{"formula": "Cs4Pb4Cl3F9", "sg": "P4mm", "xc": "HSE06 hybrid DFT", "computed band-gap energy [eV]": 4.3}
{"formula": "KAuS2", "sg": "C2/m", "xc": "r2SCAN+rVV10", "computed band-gap energy [eV]": 0.9}
{"formula": "monoclinic Hg2Br", "sg": "C2/m", "xc": "HSE06 hybrid DFT", "computed band-gap energy [eV]": 0.6}
{"formula": "tetragonal Ra2SnO4", "sg": "I4/mmm", "xc": "HSE06 hybrid DFT", "computed band-gap energy [eV]": 3.8}
{"formula": "MgCd(SeCN)4", "sg": "P-1", "xc": "r2SCAN meta-GGA", "computed band-gap energy [eV]": 3.0}
{"formula": "cubic NaNiH3", "sg": "Pm-3m", "xc": "r2SCAN meta-GGA", "computed band-gap energy [eV]": 0.3}
{"formula": "trigonal CaCu2ThS4", "sg": "P-3m1", "xc": "r2SCAN meta-GGA", "computed band-gap energy [eV]": 0.1}
{"formula": "KMgH3", "sg": "Pm-3m", "xc": "HSE06 hybrid DFT", "computed band-gap energy [eV]": 3.6}
{"formula": "orthorhombic HgZnS2", "sg": "Pmc2_1", "xc": "an optimally tuned hybrid with spin-orbit coupling", "computed band-gap energy [eV]": 1.9}
{"formula": "monoclinic ZrSe2Cl2", "sg": "C2/m", "xc": "G0W0 with spin-orbit coupling", "computed band-gap energy [eV]": 2.2}
{"formula": "HgZn2S3", "sg": "Cmc21", "xc": "HSE06 hybrid DFT", "computed band-gap energy [eV]": 2.2}
{"formula": "rhombohedral Zr2N2ICl", "sg": "R3m", "xc": "DD-r2SCANH with spin-orbit coupling", "computed band-gap energy [eV]": 1.5}
{"formula": "tetragonal YCuSb2", "sg": "P4/nmm", "xc": "r2SCAN+rVV10", "computed band-gap energy [eV]": 0.0}
{"formula": "tetragonal Li3ZnGa2", "sg": "I4_1/amd", "xc": "r2SCAN meta-GGA", "computed band-gap energy [eV]": 0.0}
{"formula": "Li3Cu2In5O10", "sg": "P2/m", "xc": "HSE06 hybrid DFT", "computed band-gap energy [eV]": 1.8}
{"formula": "LiBa2AgH6", "sg": "P4/mmm", "xc": "HSE06 hybrid DFT", "computed band-gap energy [eV]": 1.4}
{"formula": "tetragonal NaInAl2Te4", "sg": "I422", "xc": "HSE06 hybrid DFT", "computed band-gap energy [eV]": 2.3}
{"formula": "monoclinic HgZn3Ge2S8", "sg": "C2", "xc": "HSE06 hybrid DFT", "computed band-gap energy [eV]": 3.1}
{"formula": "VO2F", "sg": "Pc", "xc": "HSE06 hybrid DFT", "computed band-gap energy [eV]": 3.1}
{"formula": "orthorhombic cobalt ditelluride", "sg": "Pnnm", "xc": "DFT-LDA", "computed band-gap energy [eV]": 0.0, "experimental value": "band gap 0 eV (a metal, no gap)"}
{"formula": "trigonal Ge2Sb2Se5", "sg": "P-3m1", "xc": "HSE06 hybrid DFT", "computed band-gap energy [eV]": 0.3}
{"formula": "Na4CdSb2", "sg": "R-3m", "xc": "HSE06 hybrid DFT", "computed band-gap energy [eV]": 1.2}
{"formula": "rhombohedral RbRhSe2", "sg": "R-3m", "xc": "G0W0 with spin-orbit coupling", "computed band-gap energy [eV]": 1.5}
{"formula": "fcc lanthanum(III) hydride", "xc": "r2SCAN meta-GGA", "computed band-gap energy [eV]": 0.1, "experimental value": "optical gap 1.87 eV"}